With MS2, we obtain for Ga4B2N3Sb3 (Cm) a density of states within about 0.4 eV of the Fermi level of 0.259 states/eV per atom.

Calculations on SnSe (Cmcm) (-1.5% uniaxial strain along [100], other dimensions held) with rVV10 yield a lowest optical phonon at the zone centre (negative if imaginary) of -53.93 cm⁻¹.

Calculations on BaPbN2C2S2Cl2 (Pm) with SevenNet-l3i5 (machine-learned potential) yield a volume of 23.7 Å³/atom.

With r2SCAN, we obtain for Sc3AlN4 (Pmmm) (remark: doubtful: it includes the strain energy of another functional's geometry) an energy relative to the I4/mmm order of -18.20 meV/atom.

Calculations on InScO3 (R-3c) with PBE yield a calculated smallest direct gap of 1.919 eV.

With PBE, we obtain for MnFeAs2O6 (Cm) (-0.5% biaxial strain in the (001) plane) a longest distance from As to its first shell of neighbours of 1.871 Å and a strain normal to the (001) plane of 0.898 %.

With rev-vdW-DF2, we obtain for NbMoSSe3 (P3m1) a density of states within about 0.2 eV of the Fermi level of 0.460 states/eV per atom.

With PBE+U, we obtain for BaHf3O6 (P4/mmm) (on the lattice of BaTi3O6) a density of states within about 0.2 eV of the Fermi level of 0.467 states/eV per atom.

With rSCAN, we obtain for TiNF (F-43m) an energy of formation of -2.13 eV/atom.

With PET-OMAD-S (machine-learned potential), we obtain for InGa3Al2As6 (P3m1) an energy of formation of -0.31 eV/atom.

Calculations on Zn2SeTe (R3m) with PBE yield a lattice constant a of 4.222 Å, a lattice constant c of 20.66 Å, a density of 5.270 g/cm³ and a mean distance to the nearest neighbour of 2.535 Å.

Calculations on TiTaVSi6 (P2) (-1% biaxial strain in the (100) plane) with optB86b-vdW yield a density of states within about 0.2 eV of the Fermi level of 0.291 states/eV per atom.

Calculations on SnPbGe2 (P-4m2) (-1.5% biaxial strain in the (110) plane) with r2SCAN yield a volume of 29.9 Å³/atom.

With PET-MAD-S 1.6 (machine-learned potential), we obtain for MgHgS2 (R3m) (remark: without LO-TO splitting) a top optical phonon of 333 cm-1.

Calculations on Ba2ZrPbO6 (P4/mmm) with PBE yield a calculated smallest direct gap of 1.548 eV.

With r2SCAN, we obtain for W2O3Te3 (Cmm2) (remark: doubtful: it includes the strain energy of another functional's geometry) an energy of formation of -0.88 eV/atom.

With PBE, we obtain for Ga3Al3Sb3Bi2As (Cm) (at 6 GPa) a longest distance from Al to its first shell of neighbours of 2.678 Å and a change in volume of -9.972 %.

With PBEsol, we obtain for rock-salt LiBr (Fm-3m) a volume of 19.8 Å³/atom. Experimentally, it has a volume of 20.81 Å³/atom (diffraction).

With rev-vdW-DF2, we obtain for LiInHf2O6 (Pmm2) (at 6 GPa) a mean electron mass of 0.50 m_e.

With PBEsol, we obtain for Cd3O2S (P-3m1) a calculated band gap of 0.00 eV.

Calculations on Li4MoO4 (I4/m) with PBEsol yield a density of states within about 0.2 eV of the Fermi level of 0.286 states/eV per atom, a spin polarisation near the Fermi level of 56.28 % and a largest spin moment on one atom of 0.432 μB.

Calculations on cubic GeTe (Fm-3m) with GW (G0W0 from PBE) yield a calculated smallest direct gap of 0.452 eV.

Calculations on Pd4SiGe3 (Pm) with LDA yield a volume of 15.3 Å³/atom.

Calculations on a sheet of GaSe (on the lattice of GaTe) with GLLB-SC yield a hole mass (harmonic mean over directions) of 3.125 m_e.